DFT results

L12 Tl3Tb | PBEsol, at 300 K with vibrations | vibrationally corrected PBEsol equilibrium volume at 300 K 25.98 Å³ per atom [lab value: volume = 25.66 Å³/atom (diffraction)]
rhombohedral BiTl3Te3 in R3c, rhombohedral | PBEsol, at 300 K with vibrations | vibrationally corrected PBEsol equilibrium volume at 300 K 33.44 Å³ per atom
tetragonal Cu6P2S in I4/mmm, tetragonal | PBEsol, at 300 K with vibrations | vibrationally corrected PBEsol equilibrium volume at 300 K 13.67 Å³ per atom
NbSiSb in P4/nmm | PBEsol, at 300 K with vibrations | vibrationally corrected PBEsol equilibrium volume at 300 K 18.04 Å³ per atom
tetragonal lanthanum orthoniobate in I41/amd, tetragonal | PBEsol, at 300 K with vibrations | vibrationally corrected PBEsol equilibrium volume at 300 K 16.28 Å³ per atom [lab value: LaNbO4 (C2/c): volume = 13.85 Å³/atom (diffraction)]
orthorhombic IrY3 in Pnma, orthorhombic | PBEsol, at 300 K with vibrations | vibrationally corrected PBEsol equilibrium volume at 300 K 26.26 Å³ per atom
orthorhombic Pb2InYb2 in Cmmm, orthorhombic | PBEsol, at 300 K with vibrations | vibrationally corrected PBEsol equilibrium volume at 300 K 27.08 Å³ per atom
orthorhombic AlZr3N in Cmcm, orthorhombic | PBEsol, at 300 K with vibrations | vibrationally corrected PBEsol equilibrium volume at 300 K 17.22 Å³ per atom
hexagonal InMgDy in P-62m, hexagonal | PBEsol, at 300 K with vibrations | vibrationally corrected PBEsol equilibrium volume at 300 K 24.84 Å³ per atom
half-Heusler LiGaSn in F-43m | PBEsol, at 300 K with vibrations | vibrationally corrected PBEsol equilibrium volume at 300 K 21.89 Å³ per atom
NdScNi4 in F-43m | PBEsol, at 300 K with vibrations | vibrationally corrected PBEsol equilibrium volume at 300 K 14.55 Å³ per atom
orthorhombic Al9Os3Pa2 in Cmcm, orthorhombic | PBEsol, at 300 K with vibrations | vibrationally corrected PBEsol equilibrium volume at 300 K 16.62 Å³ per atom
tetragonal ZnNbSb in P4/nmm, tetragonal | PBEsol, at 300 K with vibrations | vibrationally corrected PBEsol equilibrium volume at 300 K 18.94 Å³ per atom
tetragonal PbTl2Sb in P4/nmm, tetragonal | PBEsol, at 300 K with vibrations | vibrationally corrected PBEsol equilibrium volume at 300 K 29.78 Å³ per atom
tetragonal YLaB4C4 in P4/m, tetragonal | PBEsol, at 300 K with vibrations | vibrationally corrected PBEsol equilibrium volume at 300 K 10.80 Å³ per atom
orthorhombic Zr3P in Pnma, orthorhombic | PBEsol, at 300 K with vibrations | vibrationally corrected PBEsol equilibrium volume at 300 K 19.36 Å³ per atom